First-principles data

AFQMC on cohesion (against r2SCAN) predicts that diamond cubic Si (space group Fd-3m) has an AFQMC correction to E_coh of 0.09 eV per atom. DFT (r2SCAN) predicts that MnFeSi2 (space group P21) has an average volume per atom of 11.3 Å³/atom. Experiment gives Ag2MoO4 (Fd-3m) an optical gap of 3.38 eV (the highest of five samples, the lowest being 3.30 eV, at an unstated temperature, by diffuse reflectance, on a powder). hybrid DFT (HSE06) predicts that Ag2MoO4 (silver molybdate) (space group Fd-3m) has a calculated Eg of 3.59 eV. DFT (r2SCAN) gives Rb2W2O7 (rubidium ditungstate) (space group P21/c) an E_form of -2.39 eV per atom. r2SCAN+DMFT at 600 K with a fixed double counting predicts that barium platinum arsenide (BaPt2As2) (space group I4/mmm) has a magnetic-ion contribution to the states at the poorer edge of the DMFT gap (0 if there is no gap or a wide band sets it) of 0.00 %. DFT (r2SCAN) predicts that barium titanium oxide (Ba2Ti6O13) (space group C2/m) has a highest magnetic moment on any atom of 0.28 Bohr magnetons, a magnetization of 0.00 T and an energy change from FM to the most stable non-FM ordering of -13 meV per magnetic atom. DFT (r2SCAN) predicts that Th2C2Sb (space group C2/m) has a density of 9.20 g/cm^3, a formation energy with respect to competing phases of 9 meV atom⁻¹, a cohesion energy of 6.65 eV per atom and an electronic density of states at the Fermi level N(EF) of 0.32 per eV per atom. DFT (r2SCAN) gives the (02-21) surface of NdCo12B6 (space group R-3m) a specific surface energy of 2.40 J/m². DFT (r2SCAN) predicts that KPaAs2 (space group R-3m) has a shear strain corresponding to the ideal shear strength of 15 % and a (001)[100] ideal shear strength of 1.85 GPa. DFT (r2SCAN) gives Cu2ZnSnSe2S2 (space group Fmm2) a bulk elastic modulus of 70 GPa. DFT (r2SCAN) predicts that Ce3As2N2 (space group R-3m) has a density of 6.78 g/cm^3, a formation energy with respect to competing phases of 27 meV atom⁻¹ and a cohesion energy of 5.46 eV per atom. the RPA on the bulk modulus (on r2SCAN's orbitals) predicts that AuInTe2 (space group I-42m) has a RPA bulk modulus of 23 GPa. In experiments on CaRh2O4 (Pnma), the volume is 10.48 Å³/atom (diffraction). r2SCAN+rVV10 predicts that calcium rhodium oxide (CaRh2O4) (space group Pnma) has an average volume per atom of 10.7 Å³/atom. DFT (r2SCAN) predicts that lithium nickel germanide (Li2NiGe2) (space group P4/mbm) has a density of 4.74 g/cm^3, a formation energy with respect to competing phases of 77 meV atom⁻¹, a cohesion energy of 3.38 eV per atom and an electronic density of states at the Fermi level N(EF) of 0.48 per eV per atom. r2SCAN+rVV10 gives the (20-1) surface of Hg2InBi5 (space group Cm) a specific surface energy of 0.43 J/m². r2SCAN+rVV10 predicts that SrPaCl6 (space group R-3) has a G of 8 GPa and an E-modulus of 22 GPa. hybrid DFT (HSE06) gives yttrium gallium telluride (YGaTe3) (space group Cmc21) a calculated Eg of 1.04 eV. DFT (r2SCAN) gives Y3Ni6Ga2 intermetallic (space group Im-3m) a density of 7.27 g/cm^3, a formation energy with respect to competing phases of -12 meV atom⁻¹, a cohesion energy of 4.70 eV per atom and an electronic density of states at the Fermi level N(EF) of 0.64 per eV per atom. DFT (r2SCAN) gives the (1 0 5) face of strontium rhenium oxide (SrReO4) (space group I41/a) a specific surface energy of 0.71 J/m². As measured, SbSiTe3 (R-3) has a band gap of 0.6 eV (powder, optical absorption edge). evGW0 gives SbSiTe3 (space group R-3) a calculated Eg of 1.06 eV. r2SCAN+rVV10 predicts that HgZnSeS (space group R3m) has an average volume per atom of 23.9 Å³/atom. G0W0@r2SCAN (with r2SCAN's spin-orbit coupling added) predicts that orthorhombic BiSbSe3 has a calculated ΔEg (direct minus fundamental, SOC-corrected G0W0) of 0.06 eV. DFT (r2SCAN) predicts that the (1 0 -2) face of SrFeSbO5 (space group C2/c) has a specific surface energy of 1.21 J/m². a calculation of the electrons' pair interaction (RPA screening on LDA's bands) gives V3Ni intermetallic (space group Pm-3n) a screened Coulomb interaction parameter μ of 0.38.